Calculations on SrVMnP2 (I-4m2) with PET-OMat-S (machine-learned potential) yield an elastic constant C44 of 41.46 GPa, a ν_VRH of 0.218, a longitudinal sound speed in the polycrystalline material of 4.824 km/s, a polycrystalline transverse sound velocity of 2.896 km/s and an elastic Debye temperature θ_D of 361.6 K.

Calculations on C12H10Cl2ZnN2O4 (P-1) with SevenNet-l3i5+D3(BJ) (machine-learned potential) yield a G_VRH of 7.99 GPa, a VRH-averaged elastic modulus E of 21.57 GPa and a ν_VRH of 0.349.

With DFT (PBEsol), we obtain for La3O (P6322) an elastic constant C33 of 76.48 GPa, an elastic constant C44 of 20.31 GPa, a ν_VRH of 0.335, a longitudinal sound speed in the polycrystalline material of 3.317 km/s, a polycrystalline transverse sound velocity of 1.653 km/s and an elastic Debye temperature θ_D of 185.8 K.

With r2SCAN+rVV10, we obtain for MnBr3 (R-3) (opposite spins on successive (0001) layers) an average volume per atom of 27.5 Å³/atom.

Calculations on Ti2VTe4 (P-1) with r2SCAN meta-GGA (remark: doubtful) yield a formation energy per atom of -0.81 eV/atom.

Calculations on NbW2Te6 (Cm) with rVV10 yield a formation energy per atom of -0.10 eV/atom.

With r2SCAN meta-GGA, we obtain for HgCdTe2 (R3m) a formation energy per atom of -0.38 eV/atom.

Calculations on GeS2 (P42/nmc) (under 4 GPa) with rVV10 yield a theoretical direct band gap of 0.968 eV.

Calculations on K2Sb2SSe3 (P1) (under 6 GPa) with HSE06 hybrid DFT yield a theoretical band gap E_g of 1.19 eV.

Calculations on In5GaP3Sb3 (P3m1) with SG4 yield a formation energy per atom of -0.05 eV/atom.

With HSE06 hybrid DFT, we obtain for MgInF5 (Immm) a theoretical direct band gap of 6.530 eV and a median of the optical transition energies of 16.12 eV.

Experiment gives CdTiO3 (R-3) a band gap of 3.98 eV (film, 125.07 nm, UV-Vis transmission). With DFT (PBEsol), we obtain for ilmenite-type CdTiO3 (under 8 GPa) a theoretical band gap E_g of 3.08 eV.

With HSE06 hybrid DFT, we obtain for Mn8Sn (I4/mmm) (uniaxial [001] strain of +1%) a theoretical band gap E_g of 0.00 eV.

Calculations on Ru4Zn3Sn (I4/mmm) with SCAN+rVV10 yield a formation energy per atom of 0.10 eV/atom.

With r2SCAN meta-GGA, we obtain for Mn2Rh3Sb (P-3m1) ((0001) plane strained biaxially by +1.5%) an electronic density of states near the Fermi level (within about 0.2 eV) of 0.284 states/eV per atom, a spin polarization near the Fermi level of 79.08 %, a largest local magnetic moment (spin contribution) of 4.043 Bohr magnetons, a strain energy of 7.017 meV atom⁻¹ and a mean in-plane stress σ_∥ (positive = tensile) of 4.967 GPa.

With r2SCAN+D3(BJ), we obtain for C12H24N2Te2 (P-1) a cell length a of 4.790 angstrom, a unit cell dimension b of 6.304 angstrom, a c of 13.80 angstrom, a ρ_calc of 1.897 g cm⁻³ and a nearest-neighbor distance averaged over all atoms of 1.146 angstrom.

Experiment gives CrSi2 (P6222) a refractive index of 5.3 (film, optical constants measured by Bost and Mahan). With DFT (PBEsol), we obtain for CrSi2 (Fddd) (sheared by +3.38% between the [010] and [100] axes) a reflectivity at 589 nm of 47.84 %, a RI at 589 nm of 4.038, a k at 589 nm of 2.364, a RI at 193 nm of 2.087 and a k at 193 nm of 3.975.

With HSE06 hybrid DFT, we obtain for LiIn5S4Se4 (P-42m) a theoretical band gap E_g of 2.12 eV.

Calculations on B2 WMo (Pm-3m) (+1% biaxial strain in the (001) plane) with TPSS yield an electronic density of states near the Fermi level (within about 0.2 eV) of 0.520 states/eV per atom, a ⟨v_F⟩ of 6.254 10⁵ m/s, a strain energy of 5.412 meV atom⁻¹ and a mean in-plane stress σ_∥ (positive = tensile) of 5.599 GPa.

With r2SCAN meta-GGA, we obtain for Cr2Pd3Pt3 (Fmmm) (remark: not the ground state) a net magnetization of 0.00 μB/atom.

With r2SCAN meta-GGA, we obtain for Ca2VO4 (I-42d) (opposite spins on successive (001) layers) an average volume per atom of 15.0 Å³/atom.

Calculations on RuNi2Cu5 (C2/m) with MGGAC (remark: doubtful: the cells may be in different spin or electronic states, so their differences needn't come from the stated change) yield an electronic density of states near the Fermi level (within about 0.2 eV) of 0.568 states/eV per atom.

With r2SCAN meta-GGA, we obtain for NaZnAs (P63/mmc) a m_e* of 0.09 m₀.

Calculations on PNbO4 (C2/c) with AM05 yield a theoretical direct band gap of 2.241 eV.